DFT results

LDA predicts that BeSe2 (space group Pnnm) has an average volume per atom of 16.8 Å³ per atom.
LAK gives potassium carbodiimide (space group No. 12) an average volume per atom of 17.8 Å³ per atom.
r²SCAN gives Cu₄Ag₃Pt (space group No. 25) (+0.75% biaxial strain in the (010) plane) an average volume per atom of 14.3 Å³ per atom.
PET-OMAD-S+D3(BJ) (machine-learned potential) predicts that Zn₃Cd₂MgS₆ (space group No. 156) (+2% biaxial strain in the (11-20) plane) has an average volume per atom of 21.4 Å³ per atom.
MACE-MPA-0 (machine-learned potential) gives Mo₂Ba₂CO₅ (space group No. 123) an average volume per atom of 14.4 Å³ per atom.
Measurements on unstrained Sn2Rh (I4/mcm) find a volume of 19.25 Å³/atom (diffraction). HSE12 gives Sn₂Rh (space group No. 64) (+2% biaxial strain in the (010) plane) an average volume per atom of 20.6 Å³ per atom.
r2SCAN+D3(BJ) gives C6N4 (space group Pm-3m) an average volume per atom of 6.5 Å³ per atom.
Stillinger-Weber (force field) predicts that ZnHg₂Cd₃Te₆ (space group No. 8) has an average volume per atom of 32.9 Å³ per atom.
r²SCAN predicts that PtCo₆Rh (space group No. 187) has an average volume per atom of 11.8 Å³ per atom.
Experimentally, unstrained TiO2 (Pnma) has a volume of 11.43 Å³/atom (diffraction). r²SCAN gives ramsdellite titania (space group No. 62) (+2% biaxial strain in the (100) plane) an average volume per atom of 11.6 Å³ per atom.
As measured, SeO3 (P-421c) has a volume of 15.32 Å³/atom (diffraction). r²SCAN gives SeO3 (space group R-3c) an average volume per atom of 9.5 Å³ per atom.
r²SCAN predicts that HgCuLiSiS₄ (space group No. 82) has an average volume per atom of 19.8 Å³ per atom.
Experiment gives Pb2SiO4 (C2) a volume of 16.01 Å³/atom (diffraction). GGA-PBEsol gives lead orthosilicate (space group No. 62) an average volume per atom of 14.9 Å³ per atom.
SCAN+rVV10 predicts that SnAl₂MgO₆ (space group No. 164) (at 3 GPa) has an average volume per atom of 10.6 Å³ per atom.
PET-OMAD-S (machine-learned potential) gives Ag2CdSiSe2Te2 (space group Fmm2) an average volume per atom of 27.8 Å³ per atom.
r2SCAN+D3(BJ) gives C₂H₃AuClN (space group No. 11) (at 1 GPa) an average volume per atom of 12.8 Å³ per atom.
vdW-DF2 gives ordered SnS₀.₂₅Se₀.₂₅Te₀.₅ (space group No. 12) an average volume per atom of 34.0 Å³ per atom.
CHGNet 0.3.0 (machine-learned potential) gives BaHf4O9 (space group Pmmn) an average volume per atom of 15.1 Å³ per atom.
rev-vdW-DF2 predicts that Sn₂TeSe₆ (space group No. 12) has an average volume per atom of 26.9 Å³ per atom.
MEAM (force field) predicts that Pt2Al (space group Pmma) (-1% biaxial strain in the (100) plane) has an average volume per atom of 14.3 Å³ per atom.
LDA gives ordered In₀.₇₅Al₀.₂₅As (space group No. 1) an average volume per atom of 26.4 Å³ per atom.
MACE-MPA-0 (machine-learned potential) gives ordered Al₀.₂₅In₀.₁₂₅Ga₀.₆₂₅As₀.₈₇₅Sb₀.₁₂₅ (space group No. 6) an average volume per atom of 25.0 Å³ per atom.
HSE gives ordered Ba₀.₇₅Sr₀.₂₅O (space group No. 65) an average volume per atom of 20.1 Å³ per atom.
LDA predicts that Cu2ZnSnS2Se2 (space group Fmm2) has an average volume per atom of 20.9 Å³ per atom.
SevenNet-0 (machine-learned potential) predicts that ordered Ba₀.₂₅Ca₀.₇₅O (space group No. 65) (at 4.5 GPa) has an average volume per atom of 15.4 Å³ per atom.
GGA-PBEsol gives Y4SeTe5 (space group C2/m) an average volume per atom of 32.1 Å³ per atom.
HSE predicts that ordered CuGe₀.₅Sn₁.₅O₃ (space group No. 8) has an average volume per atom of 16.0 Å³ per atom.
EAM (force field) predicts that W₇Ta (space group No. 123) has an average volume per atom of 16.1 Å³ per atom.
r²SCAN predicts that Al₂Ru (space group No. 139) (-2% uniaxial strain along [110]) has an average volume per atom of 13.6 Å³ per atom.
SevenNet-0+D3(BJ) (machine-learned potential) predicts that C₄I₂F₆Te (space group No. 15) has an average volume per atom of 20.5 Å³ per atom.
GGA-PBEsol gives CoNi₆Si₇ (space group No. 123) (-0.5% biaxial strain in the (100) plane) an average volume per atom of 10.9 Å³ per atom.
PET-MAD-S 1.6 (machine-learned potential) predicts that Sn6SiC (space group P3m1) has an average volume per atom of 28.3 Å³ per atom.